MgHfBi (P4/nmm)
functional: PET-OMat-S (machine-learned potential)
volume: 24.5 Å³/atom

rhombohedral S (R-3), (11-20) plane strained biaxially by -1.5%
functional: PET-MAD-S 1.6+D3(BJ) (machine-learned potential)
volume: 23.2 Å³/atom
experiment: unstrained S (R-3): volume = 23.56 Å³/atom (183 K, diffraction)

CuAl6 (C2/m), at 5 GPa
functional: DFT (PBEsol)
density of states within about 0.2 eV of the Fermi level: 0.338 states/eV per atom

SrPbSn2O6 (I-42m), (100) plane strained biaxially by +3%
functional: DFT (PBEsol)
onset of strong absorption (10 per μm): 3.016 eV
reflectance at 589 nm: 21.06 %
refractive index at 589 nm: 2.694
extinction coefficient at 589 nm: 0.063
refractive index at 193 nm: 1.988
extinction coefficient at 193 nm: 1.236

BaYbFe4O7 (I-4)
functional: r2SCAN meta-GGA
volume: 13.5 Å³/atom

ZrTiNi2Si2 (P-4m2), on the lattice of ZrTiPt2Si2
functional: r2SCAN meta-GGA
elastic Debye temperature: 447.9 K

CaPd6Bi (Cmmm), P4/mmm ordered phase
functional: HSE06 hybrid DFT
density of states within about 0.4 eV of the Fermi level: 0.295 states/eV per atom

MnP-type IrSi (Pnma), +3% uniaxial strain along [010]
functional: DFT (PBEsol)
volume: 14.2 Å³/atom
experiment: unstrained IrSi (Pnma): volume = 13.99 Å³/atom (diffraction)

ScNiCr2O6 (R3)
functional: MACE-MPA-0 (machine-learned potential)
remark: not the ground state; without LO-TO splitting
top optical phonon: 563 cm-1

anatase-type ZrO2
functional: r²SCAN+rVV10
energy of formation: -3.73 eV/atom
experiment: ZrO2 (α, monoclinic, P21/c): formation enthalpy = -263.04 kcal/mol (single crystal, 298.15 K)

InSiTe3, atomically thin sheet, in-plane ε_xx = ε_yy = +1.5%
functional: HSEsol
theoretical band gap: 1.40 eV

PtZn2Al (P63/mmc)
functional: LAK
remark: doubtful: it includes the strain energy of another functional's geometry
energy of formation: -0.58 eV/atom

TiRuO3 (R3c)
functional: LAK
theoretical band gap: 0.75 eV

Hf5TaAg2 (P-4m2), +1.2% uniaxial strain along [001]
functional: HSE06 hybrid DFT
volume: 20.4 Å³/atom

Ca2TiSnPN3 (Pm), on the lattice of Ca2ZrSnPN3
functional: r2SCAN meta-GGA
theoretical smallest direct gap: 0.253 eV

Ga2Al2NSb3 (C2)
functional: r2SCAN meta-GGA
bulk modulus: 73 GPa

hexagonal InGaO3 (P63/mmc)
functional: DFT (PBEsol)
bulk modulus: 186 GPa

Ta2W3 (R-3m), -4.5% uniaxial strain along [0001], other dimensions held
functional: r2SCAN meta-GGA
density of states within about 0.2 eV of the Fermi level: 0.489 states/eV per atom
energy relative to the unstrained cell: 48.98 meV/atom
uniaxial stress, positive in tension: -22.85 GPa

double perovskite Ba2FeMoO6 (Fm-3m)
functional: SOGGA
net moment: 0.40 μB/atom
experiment: saturation moment per atom = 0.36 μB (powder, SQUID magnetometry)

BaPdNiAl5 (Imm2)
functional: PET-OMat-S (machine-learned potential)
lowest optical phonon at the zone centre (negative if imaginary): 67.45 cm⁻¹

Cs2NiF5 (P4/mmm)
functional: rMS-RPBEl
largest spin moment on one atom: 0.774 μB

Hf2Sn (I4/mmm), (001) plane strained biaxially by +3%
functional: MN15-L
mean Fermi velocity: 3.530 10⁵ m/s

ordered La3In0.5Ga0.5 (P-6m2), under 2 GPa
functional: DFT (PBEsol)
theoretical band gap: 0.00 eV

ordered HgS0.8Te0.2 (I-4)
functional: DFT-LDA
volume: 26.7 Å³/atom